Calculated properties

According to PBE0, beta-Na2S2 (P63/mmc) has a unit-cell edge length a of 4.477 Å and a c-axis length of 10.273 Å. As measured, it has a = 4.494, c = 10.228 Å (X-ray rotation and powder photographs). According to r²SCANh, calciotantite (CaTa$_{4}$O$_{11}$) has a unit-cell edge length a of 6.207 Å and a c-axis length of 12.262 Å. Experimentally, CaTa4O11 (P6322) has a = 6.217, c = 12.271 Å (diffraction). According to vdW-DF2, SrCu2O2 (I41/amd) has a unit-cell edge length a of 5.697 Å and a c-axis length of 9.979 Å. Measurements on it find a = 5.48 Å (single crystal, X-ray diffraction). At the vdW-DF2 level, calcite-type GaBO3 (R-3c) shows a unit-cell edge length a of 4.690 Å and a c-axis length of 14.672 Å. In the lab, GaBO3 (R-3c) shows a = 4.571, c = 14.192 Å (single crystal, 293 K, single-crystal X-ray diffraction).